monoclinic ordered Bi3Te1.5S2.5 (Cm, no. 8) / rev-vdW-DF2 / energy of formation: -0.3 eV per atom
NiAgCu3 (R3m), (11-20) surface, 5.2 Å film / r2SCAN+rVV10 / density of states within about 0.2 eV of the Fermi level: 0.506 states/eV per atom / spin polarisation near the Fermi level: -27.75 % / largest spin moment on one atom: 0.768 μB
Cs6K4AgAuBi4 (C2/m) / PET-MAD-S 1.6 (machine-learned potential) / shear modulus (Hill average): 6.33 GPa / Young's modulus (Hill average): 16.49 GPa / highest zone-centre vibration of the computed cell: 162.7 cm⁻¹ / energy of mixing from Cs3K2AuBi2 and Cs3K2AgBi2 in the R-3m structure: -0.185 meV/atom / Poisson's ratio (Hill average): 0.303 / longitudinal speed of sound in a polycrystal: 2.099 km/s
tetragonal Sr2Au4Al3Ge (P-4m2, no. 115), Ge-site As (As_Ge), 1 out of 4 / r2SCAN+SOC (remark: doubtful: it includes the strain energy of another functional's geometry) / substitution energy: 0.0 eV
monoclinic Sc2ZrTi3Mn2P4 (Cm, no. 8) / r2SCAN+rVV10 (remark: doubtful: it includes the strain energy of another functional's geometry) / energy of formation: -1.1 eV per atom
orthorhombic Ag3AsS4 (Pmn2_1, no. 31), As-site Cu (Cu_As), 1 out of 4 / HSE / computed widest gap near the Fermi level: 0.915 eV / computed gap between filled and empty levels: 0.000 eV
orthorhombic Nb4W2SiGe3 (Amm2, no. 38) / HSE / energy of formation: -0.4 eV per atom
V3PO7 (R3m), (11-20) surface, 8.0 Å film / HSE / electron affinity: 3.4 eV
rhombohedral RuTlF6 (R-3, no. 148), Ru-site Co (Co_Ru), 1 out of 4 / HSE (remark: doubtful: it includes the strain energy of another functional's geometry) / substitution energy: 3.2 eV
monoclinic RhPt2Bi4 (C2/m, no. 12), (001) surface, film 12.1 angstroms in thickness / r²SCAN / surface energy: 1.0 J/m²
tetragonal ZrInTe (I4/mmm, no. 139), (100) surface, film 6.0 angstroms in thickness / r²SCAN / work function: 4.2 eV
Sc4AgZn5 (P4/mmm), (110) surface, 6.9 Å film / HSE / work function: 4.0 eV
orthorhombic Ti2RuCoSi2 (Pmn2_1, no. 31) / BEEF-vdW / density of states within about 0.4 eV of the Fermi level: 0.715 states/eV per atom
Pd6S (P-31c), Pt substituting for Pd, 1 in 36 / r²SCAN / lattice constant a: 5.088 Å / lattice constant c: 9.576 Å / mean distance from the doped site to its nearest neighbour: 2.228 Å / change in volume per atom: 0.048 %
Pd2B (Pnnm) / r²SCAN / lattice constant a: 4.714 Å / lattice constant b: 5.143 Å / lattice constant c: 3.152 Å / density: 9.719 g/cm³ / mean distance to the nearest neighbour: 2.112 Å / mean distance from Pd to its 3 nearest neighbours: 2.121 Å [lab value: a = 4.692, b = 5.127, c = 3.11 Å (diffraction, on the paper's own axes), density 9.93 g/cm³ (anti-CaCl2 type, calculated from lattice constants, X-ray)]
tetragonal V3Te2 (I4/mmm, no. 139), two-dimensional crystal, 3-layer stack / r2SCAN+rVV10 / density of states within about 0.2 eV of the Fermi level: 0.704 states/eV per atom
cubic K2NaRhF6 (Fm-3m, no. 225), (110) surface, film 8.9 angstroms in thickness / GGA-PBEsol / surface energy: 0.4 J/m²
Rb2Pt3Se4 (Fmmm), K substituting for Rb, 1 in 8 / HSE / substitution energy: 0.1 eV
monoclinic VSn2PtS7Te (Cm, no. 8) / r²SCAN / energy of formation: -0.5 eV per atom
tetragonal AuAl (P4/nmm, no. 129), (001) surface, film 10.5 angstroms in thickness / r²SCAN / surface energy: 0.9 J/m²
TiAs2-type HfSb2, (010) surface, film 11.2 angstroms in thickness / SG4 / density of states within about 0.2 eV of the Fermi level: 0.683 states/eV per atom
Sr2InAuN2 (P4mm) / r²SCAN / volume: 19 Å³ per atom
triclinic RhBi2, (110) surface, film 9.7 angstroms in thickness / r²SCAN / mean distance to the nearest neighbour: 2.710 Å / distance between the film's outermost nuclei: 9.312 Å / shortest distance between two atoms: 2.607 Å
tetragonal Pt4Cu5 (I4/mmm, no. 139), (100) surface, film 11.8 angstroms in thickness / HSE / computed band gap: 0.0 eV
tetragonal Zr3S (I-4, no. 82), (110) surface, film 15.2 angstroms in thickness / r²SCAN / density of states within about 0.2 eV of the Fermi level: 0.827 states/eV per atom
cubic CsRbNbI6 (F-43m, no. 216) / r2SCAN+rVV10 (remark: doubtful: it includes the strain energy of another functional's geometry) / energy of mixing from Cs2NbI6 and Rb2NbI6 in the Fm-3m structure: 0.652 meV/atom
hexagonal Sc3O (P6_3/mcm, no. 193), neutral Sc self-interstitial (Sc_i), supercell of 24 atoms, under oxygen-rich conditions / SevenNet-l3i5 (machine-learned potential) / defect formation energy: 5.5 eV
orthorhombic CuPS (Pnma, no. 62), (010) surface, film 5.3 angstroms in thickness / GGA-PBEsol / surface energy: 0.5 J/m²
monoclinic BaI2O6 (C2/c, no. 15), (110) surface, film 12.3 angstroms in thickness / HSE / electron affinity: 2.2 eV
Ta3Sn (Pm-3n), Cd substituting for Sn, 1 in 8 / MS0 (remark: doubtful: it includes the strain energy of another functional's geometry) / substitution energy: 1.6 eV
alpha-OsP4 (P2_1/c, no. 14), Os-site Mn (Mn_Os), 1 out of 6 / GGA-PBEsol / net spin moment of the cell: 1 μB / largest spin moment on one atom: 0.925 μB
triclinic ZrS2IBr (P-1, no. 2) / PET-OMAD-S+D3(BJ) (machine-learned potential) / energy of formation: -1.4 eV per atom